Formation energy, by material and method

α-tetrathiafulvalene (C6H4S4) (P21/c)
- calculated, HSE06+D3(BJ): 0.139 eV/atom
- calculated, r2SCAN+rVV10: 0.134 eV/atom
- calculated, PET-MAD-S 1.6+D3(BJ) (machine-learned potential): 0.14 eV/atom
- experiment: 290.8 kJ/mol, or 0.2153 eV/atom (formation enthalpy, from the enthalpy of combustion)

Li2SeO4·H2O (P21)
- calculated, r²SCAN: -1.41 eV/atom
- calculated, PBE+D3(BJ): -1.376 eV/atom
- calculated, MACE-MPA-0 (machine-learned potential): -1.482 eV/atom
- calculated, PBE: -1.328 eV/atom
- calculated, r2SCAN+rVV10: -1.439 eV/atom
- calculated, PBEsol: -1.398 eV/atom
- experiment: -1420 kJ/mol for Li2SeO4(H2O), or -1.4717 eV/atom (formation enthalpy, single crystal, 298.15 K, solution calorimetry)
- experiment: -1419 kJ/mol for Li2H2SeO5, or -1.471 eV/atom (formation enthalpy, 298.15 K, National Bureau of Standards evaluation of thermochemical measurements)

PuIr2 (Fd-3m)
- calculated, r²SCAN: -0.699 eV/atom
- experiment: -195 kJ/mol, or -0.675 eV/atom (formation enthalpy, 298 K, Knudsen effusion mass spectrometry)

CaB2O4(I)
- calculated, r2SCANh: -2.932 eV/atom
- calculated, PBE0: -2.814 eV/atom
- calculated, r2SCAN0: -2.959 eV/atom
- calculated, HSE06: -2.808 eV/atom
- calculated, PBEsol: -2.76 eV/atom
- calculated, r2SCAN+rVV10: -2.949 eV/atom
- calculated, r²SCAN: -2.913 eV/atom
- experiment: -2031 kJ/mol, or -3.0071 eV/atom (formation enthalpy, 298 K)
- experiment: -2077 kJ/mol, or -3.075 eV/atom (formation enthalpy, 298 K)

monoclinic LiBO2
- calculated, MACE-MPA-0 (a learned potential that was trained on PBE), at its own relaxed structure and not DFT's: -2.352 eV/atom
- calculated, PBEsol: -2.438 eV/atom
- calculated, LDA: -2.647 eV/atom
- calculated, vdW-DF3-opt2: -2.525 eV/atom
- calculated, SCAN: -2.578 eV/atom
- calculated, r²SCAN: -2.547 eV/atom
- calculated, PBE: -2.386 eV/atom
- calculated, HSE06: -2.473 eV/atom
- experiment: -1032.2 kJ/mol, or -2.6745 eV/atom (formation enthalpy, 298.15 K)
- experiment: -243.4 kcal/mol, or -2.639 eV/atom (formation enthalpy, 298 K, solution calorimetry)
- experiment: -1019.2 kJ/mol, or -2.6409 eV/atom (formation enthalpy, 298.15 K)

CdCl2·H2O (Pnma)
- calculated, r2SCAN+rVV10: -1.228 eV/atom
- experiment: -688.4 kJ/mol for CdCl2(H2O), or -1.189 eV/atom (formation enthalpy, 298 K)
- experiment: -164.13 kcal/mol for CdCl2(H2O), or -1.1862 eV/atom (formation enthalpy, 298 K)
- experiment: -688 kJ/mol for CdCl2(H2O)1, or -1.19 eV/atom (formation enthalpy, 298 K)

ICl (P21/c)
- calculated, vdW-DF2: -0.251 eV/atom
- calculated, PBE+D3: -0.237 eV/atom
- calculated, MACE-MPA-0+D3(BJ) (machine-learned potential): -0.554 eV/atom
- calculated, rev-vdW-DF2: -0.245 eV/atom
- calculated, LDA: -0.693 eV/atom
- calculated, r²SCAN: -0.205 eV/atom
- calculated, SCAN: -0.249 eV/atom
- calculated, HSE06+D3(BJ): -0.451 eV/atom
- experiment: -8.03 kcal/mol, or -0.174 eV/atom (formation enthalpy, 298 K)

Mn4N (Pm-3m)
- calculated, vdW-DF-C09: -0.359 eV/atom
- calculated, SevenNet-0 (machine-learned potential): -0.146 eV/atom
- calculated, SevenNet-l3i5 (machine-learned potential): -0.177 eV/atom
- experiment: -130.5 kJ/mol, or -0.27059 eV/atom (formation enthalpy, 298 K, nonstoichiometric compound)
- experiment: -30.3 kcal/mol, or -0.263 eV/atom (formation enthalpy, 298 K)

chalcopyrite CuGaTe2 (I-42d)
- calculated, r2SCAN+rVV10, corrected for spin-orbit coupling: -0.311 eV/atom
- calculated, HSE06: -0.427 eV/atom
- calculated, PBE0: -0.439 eV/atom
- calculated, MS2: -0.242 eV/atom
- calculated, LDA: -0.252 eV/atom
- calculated, PBEsol: -0.236 eV/atom
- calculated, HSE06+D3: -0.343 eV/atom
- calculated, PBE: -0.28 eV/atom
- experiment: -168.2 kJ/mol, or -0.4358 eV/atom (formation enthalpy)

MgZn2-type Li2Ca
- calculated, PET-MAD-S 1.6 (machine-learned potential): -0.017 eV/atom
- calculated, vdW-DF-cx: -0.019 eV/atom
- calculated, PBEsol: -0.02 eV/atom
- calculated, r²SCAN: -0.023 eV/atom
- experiment: -8.1 kJ/mol, or -0.028 eV per atom (formation enthalpy, by solution calorimetry)
- experiment: -8.099 kJ/mol, or -0.02798 eV/atom (formation enthalpy, solution calorimetry in liquid Al)
- experiment: -8.701 kJ/mol, or -0.03006 eV/atom (formation enthalpy, solution calorimetry in liquid Sn)

Hf2Ni7 (C2/m)
- calculated, r²SCAN: -0.429 eV/atom
- calculated, PBE: -0.458 eV/atom
- experiment: -396.9 kJ/mol, or -0.4571 eV/atom (formation enthalpy, 298 K, direct synthesis calorimetry)

CrCl3·6H2O (R-3c)
- calculated, r2SCAN+U+rVV10: -1.183 eV/atom
- experiment: -579 kcal/mol for Cr(H2O)6Cl3, or -1.141 eV/atom (formation enthalpy, 298 K)
- experiment: -2420 kJ/mol for CrCl3(H2O)6, or -1.14 eV/atom (formation enthalpy, [Cr(H2O)6]Cl3 isomer, 298 K)